According to DFT (PBEsol), Cu2GaO4Sc (P312, trigonal) ((0001) biaxial strain, ε = +1.5%) has a hole mass (harmonic mean over directions) of 2.792 m_e, an energy relative to the unstrained cell of 3.498 meV/atom and a mean in-plane stress, positive in tension of 3.378 GPa.
According to SevenNet-l3i5 (machine-learned potential), Ge3PdPt3Si (Pm, monoclinic) ((010) biaxial strain, ε = -0.8%) has an energy relative to the unstrained cell of 0.697 meV/atom and a mean in-plane stress, positive in tension of -0.829 GPa.
At the PBE0 level, Zn2PI (P3m1) shows a theoretical band gap of 2.3 eV.
According to r2SCAN+D3(BJ), ordered Cs0.5K0.5GeBr3 (Pm, monoclinic) (under uniaxial strain of -3% in the [100] direction, other dimensions fixed) has a theoretical smallest direct gap of 3.454 eV.
At the DFT-LDA level, melonite (nickel ditelluride) ((10-10) biaxial strain, ε = +1.5%) shows a density of states within about 0.2 eV of the Fermi level of 0.525 states/eV per atom, a mean Fermi velocity of 6.095 10⁵ m/s, an energy relative to the unstrained cell of 3.367 meV/atom and a mean in-plane stress, positive in tension of 1.719 GPa.
According to PET-OMAD-S (machine-learned potential), Hf5N7Zr2 (C2/m, monoclinic) (at 9 GPa) has a volume of 11 Å³/atom.
At the rev-vdW-DF2 level, Zn2PBr (R3m) (+2% biaxial strain in the (0001) plane) shows an energy relative to the unstrained cell of 6.935 meV/atom and a mean in-plane stress, positive in tension of 2.212 GPa.
At the rigid-ion Morse (force field) level, antifluorite lithium oxide (+2% (111) biaxial strain, out-of-plane dimension fixed) (remark: without LO-TO splitting) shows a top optical phonon of 520 cm-1. Measurements on unstrained Li2O (antifluorite, Fm-3m) find a highest zone-centre phonon of 520 cm⁻¹ (powder, Raman spectroscopy).
At the optB88-vdW level, Li2BiAsO6 (P4/m) (at 6 GPa) shows a volume of 12 Å³/atom.
At the PBE+D3(BJ) level, ordered Cd0.5Hg0.5Cl2 (P-4m2, tetragonal) shows a lattice constant a of 4.393 Å, a lattice constant c of 8.217 Å, a density of 4.762 g/cm³ and a mean distance to the nearest neighbour of 2.536 Å.
According to r2SCAN+rVV10, ordered W0.25Mo0.75Se2 (Pmm2, orthorhombic) (+1.5% (010) biaxial strain, out-of-plane dimension fixed) has a mean electron mass of 0.70 m_e.
At the DFT (PBE) level, HfO8Sn3 (Pm, monoclinic) (under uniaxial strain of +1.6% in the [100] direction) shows an energy relative to the unstrained cell of 0.154 meV/atom and a uniaxial stress, positive in tension of 0.146 GPa.
At the DFT-LDA level, InGa2AlSb4 (Pm) (remark: without LO-TO splitting) shows a top optical phonon of 316 cm-1.
At the DFT (PBEsol) level, HfN5Nb2Ta2 (I4/mmm, tetragonal) (I4mm-ordered, unlike-pair fraction 0%) (remark: doubtful) shows an energy relative to the I4mm order with 40% unlike pairs of 13.95 meV/atom.
According to HSE06@PBE, ordered Sn0.5Si0.5O2 (P21, monoclinic) has a theoretical band gap of 4.2 eV.
At the DFT (PBEsol) level, GeHfIn2O7 (Cm, monoclinic) ((001) biaxial strain, ε = -3%) (remark: doubtful) shows a hole mass (harmonic mean over directions) of 3.295 m_e.
At the WC level, CrNbN2 (P4/mmm) shows a density of states within about 0.4 eV of the Fermi level of 0.455 states/eV per atom, a spin polarisation near the Fermi level of 0.71 % and a largest spin moment on one atom of 2.212 μB.
According to DFT (PBE), MgZnO2 (Cm) has a volume of 12 Å³/atom.
According to DFT (PBEsol), ordered Hg1.5Zn1.5Ga (Amm2, orthorhombic) has a volume of 19 Å³/atom.
According to DFT (PBEsol), Ag2C4N4S4Zn (C2/c, monoclinic) has a mean electron mass of 1.22 m_e.
According to DFT (PBEsol), BiCK2O7P (P21/m, monoclinic) (under uniaxial strain of +1.5% in the [100] direction) has a lattice constant a of 5.942 Å, a lattice constant b of 7.093 Å, a lattice constant c of 9.742 Å, a density of 3.578 g/cm³, a mean distance to the nearest neighbour of 1.700 Å and a shortest distance from C to its first shell of neighbours of 1.249 Å.
At the DFT (PBEsol) level, zinc-blende indium phosphide shows a shear modulus (Hill average) of 32.03 GPa, a Young's modulus (Hill average) of 82.82 GPa, an elastic constant C11 of 94.41 GPa, an elastic constant C12 of 52.69 GPa and an elastic constant C44 of 42.71 GPa. As measured, it has a shear modulus of 34 GPa, a Young's modulus of 89 GPa, a C11 of 102.2 GPa (single crystal, 298 K), a C12 of 57.6 GPa (cubic ZnS structure) and a C44 of 45.6 GPa (298 K).
According to HSE06@PBE, ordered Ge0.5Si2.5N4 (Pm, monoclinic) ((010) biaxial strain, ε = +2.4%) has a theoretical smallest direct gap of 5.405 eV.
According to r2SCAN meta-GGA, GeO6Si2 (C2/c, monoclinic) has a mean electron mass of 0.52 m_e.
At the r2SCAN meta-GGA level, Al6As7Ga (R3m, rhombohedral) (remark: doubtful: it includes the strain energy of another functional's geometry) shows an energy of formation of -0.6 eV/atom.
At the DFT (PBEsol) level, In4AsSb3 (Amm2) (on the lattice of Ga4AsSb3) (remark: without LO-TO splitting) shows a top optical phonon of 266 cm-1.
According to SevenNet-l3i5 (machine-learned potential), CuAu-ordered In0.5Ga0.5P (P-4m2, tetragonal) has a shear modulus (Hill average) of 37.84 GPa, a Young's modulus (Hill average) of 94.46 GPa, an elastic constant C11 of 116.8 GPa, an elastic constant C12 of 27.05 GPa, an elastic constant C13 of 43.08 GPa and an elastic constant C33 of 102.5 GPa.
At the DFT (PBE) level, N4NbTi2V (C2/m, monoclinic) (+1.6% (100) biaxial strain, out-of-plane dimension fixed) shows a density of states within about 0.2 eV of the Fermi level of 0.479 states/eV per atom.
At the DFT (PBEsol) level, AlFe2LaO6 (R3, rhombohedral) (remark: doubtful) shows a hole mass (harmonic mean over directions) of 3.450 m_e.
At the DFT (PBEsol) level, MoSeTe (P-6m2, hexagonal) (remark: doubtful: it includes the strain energy of another functional's geometry) shows an energy of formation of -0.5 eV/atom.
At the PET-OMat-S (machine-learned potential) level, TaNbC2 (R-3m) (-0.5% biaxial strain in the (0001) plane) shows a volume of 11 Å³/atom.
According to PET-OMat-S (machine-learned potential), ordered In0.5Ga0.5N (Cm, monoclinic) (under uniaxial strain of -1.5% in the [001] direction) has an energy relative to the unstrained cell of 2.267 meV/atom and a uniaxial stress, positive in tension of -3.454 GPa.